With r2SCAN, we obtain for NdNiGa(210) surface (space group Pnma) (NM calculation) a surface formation energy of 1.33 J m⁻².

With r2SCAN, we obtain for 2H delafossite CuAlO2 a theoretical density of 5.14 g/cm3, an energy relative to the most stable decomposition products of -27 meV atom⁻¹ and an atomization energy per atom of 5.58 eV atom⁻¹. When CuAlO2 (rhombohedral, R-3m) is measured, the density is 5.104 g/cm³ (X-ray).

Calculations on A15 Mo3Si(110) surface with r2SCAN yield a work function Φ of 4.58 eV.

With r2SCAN, we obtain for ZnSe2 (space group P-42_1m) a net magnetic moment μ of 0.00 Bohr magnetons per atom.

Calculations on CsCuTeS3(100) surface (space group P2_13) with r²SCAN+rVV10 (remark: about 0.4 eV less on a face of like energy) yield a semi-local DFT electron affinity (EA) of 3.45 eV and a depth of the valence band maximum below the vacuum level in semilocal DFT of 5.45 eV.

Calculations on Sr3Si2As4 (space group C2/c) with TASK yield a calculated band gap Eg of 1.85 eV.

Calculations on interstitial Ni in Pt2Ge5 (space group C2/c) with r2SCAN yield a binding energy of a single interstitial Ni atom of 0.08 eV, an effective volume of one added nickel atom of 9.4 Å3 and a net spin moment change of the simulation cell after inserting one nickel atom of 0.00 μB.

Calculations on La3Zn11(103) surface (space group Immm) with r²SCAN+rVV10 yield a work function Φ of 3.72 eV.

Calculations on Ba5Sb4 (space group Cmce) with r²SCAN+rVV10 yield a formation energy per atom of -1.32 eV atom⁻¹.

Calculations on La2SnAs (space group Cmcm) with r2SCAN yield a G of 34 GPa and an E of 86 GPa.

With r2SCAN, we obtain for the (110) surface of Y2Mn2O7 (space group Fd-3m) (on: anion) a H adsorption energy at an anion site of -1.99 eV.

With HSE06, we obtain for As4Se3 (space group Pnma) a calculated lowest direct bandgap of 2.03 eV.

With r2SCAN, we obtain for trigonal Y2O2S a calculated band gap Eg of 3.41 eV. Measurements on it find a band gap of 4.6 eV.

Calculations on the Ag interstitial (Ag_i) in orthorhombic In2Mo3O12 with r2SCAN yield a binding energy of a single interstitial Ag atom of -2.14 eV, an effective volume of one added silver atom of -20.4 Å3 and a net spin moment change of the simulation cell after inserting one silver atom of 1 μB.

With r2SCAN, we obtain for Hg11Cd12FeO24 (space group C2/m) a theoretical density of 8.82 g/cm3, an energy relative to the most stable decomposition products of 47 meV atom⁻¹ and an atomization energy per atom of 2.76 eV atom⁻¹.

Calculations on Cs4PbCl6(11-20) surface (space group R-3c) with the study of adsorption in HSE06 (starting from r²SCAN+rVV10's structures) yield an E_ads of CO (HSE06) of -0.08 eV.